We ran r2SCAN on In2GaAl2Sb5 (Cm, monoclinic) ((001) in-plane biaxial strain of -4.5%) and found that its theoretical smallest direct gap is 0.836 eV.

When Cs4SnO4 (C2/c, monoclinic) is calculated with PBE, the V/N is 27.5 Å³/atom. As measured, Cs4SnO4 (P21/c) has a volume of 25.88 Å³/atom (diffraction).